{"compound": "TiPt₃Al₂", "space_group": "P3̄m1", "method": "EAM (force field)", "elastic constant C11 [GPa]": 171.5, "elastic constant C12 [GPa]": 114.5, "elastic constant C13 [GPa]": 90.82, "elastic constant C33 [GPa]": 200.1, "elastic constant C44 [GPa]": 5.40}
{"compound": "HfSiC₂", "space_group": "P6₃mc", "system": "+1.6% biaxial strain in the (0001) plane, other dimensions held", "method": "HSE06@PBE", "calculated band gap [eV]": 1.94}
{"compound": "AlBiFe₂O₆", "space_group": "R3", "system": "+1.5% uniaxial strain along [0001]", "method": "GGA-PBEsol", "mean electron effective mass [electron masses]": 1.68}
{"compound": "WMoS₄", "space_group": "Pm", "method": "r²SCAN", "calculated smallest direct gap [eV]": 1.757, "measured": "WMoS4 (alloy, P63/mmc): smallest direct gap = 1.92 eV (80 K, reflectance)"}
{"compound": "In₅AlP₆", "space_group": "P4̄m2", "system": "-2.4% uniaxial strain along [001]", "method": "WC", "mean electron effective mass [electron masses]": 0.07}
{"compound": "KCu₃MnS₄", "space_group": "P4̄3m", "system": "+1.5% biaxial strain in the (001) plane", "method": "LDA", "net magnetic moment [μB per atom]": 0.33}
{"compound": "BaPCl", "space_group": "Cc", "method": "r²SCAN", "volume [Å³ per atom]": 31.2}
{"compound": "TiZrS₃O", "space_group": "Amm2", "method": "SevenNet-l3i5 (machine-learned potential)", "lowest optical phonon at the zone centre (negative if imaginary) [cm⁻¹]": -61.92}
{"compound": "Li₂VBiO₆", "space_group": "R3", "system": "-1% biaxial strain in the (0001) plane", "method": "GGA-PBEsol", "volume [Å³ per atom]": 10.8}
{"compound": "In2Ga2SSe3", "system": "sheet, +0.75% biaxial strain in its plane", "method": "RPBE", "calculated band gap [eV]": 1.76}
{"compound": "RbLiH₂", "space_group": "P4/mmm", "method": "PBE+SOC", "mean electron effective mass [electron masses]": 0.56}
{"compound": "K₂CdF₂Cl₂", "space_group": "P4/mmm", "method": "r2SCAN+D3(BJ)", "formation energy [eV per atom]": -2.35}
{"compound": "Fe2Pt3Pd3", "space_group": "P4mm", "system": "-2.25% biaxial strain in the (001) plane, other dimensions held", "method": "GGA-PBE", "density of states within about 0.2 eV of the Fermi level [states/eV per atom]": 1.030, "spin polarisation near the Fermi level [%]": -40.02, "largest spin moment on one atom [μB]": 3.222, "energy relative to the unstrained cell [meV/atom]": 21.97, "mean in-plane stress, positive in tension [GPa]": -11.07}
{"compound": "Sb4S3Te3", "space_group": "C2/m", "system": "+1.5% biaxial strain in the (100) plane", "method": "PBE+D3(BJ)", "lattice constant a [Å]": 19.84, "lattice constant b [Å]": 4.133, "lattice constant c [Å]": 7.009, "density [g/cm³]": 5.601, "mean distance to the nearest neighbour [Å]": 2.782, "shortest distance from Sb to its first shell of neighbours [Å]": 2.607}
{"compound": "ZrIrSi", "space_group": "Pnma", "system": "on the lattice of TaIrSi", "method": "r²SCAN", "calculated band gap [eV]": 0.00, "measured": "unstrained ZrIrSi (Pnma): band gap = 0 eV (a metal, no gap)"}
{"compound": "CuScPCl", "space_group": "R3m", "method": "r2SCAN+D3(BJ)-ATM", "remark": "doubtful: it includes the strain energy of another functional's geometry", "formation energy [eV per atom]": -0.88}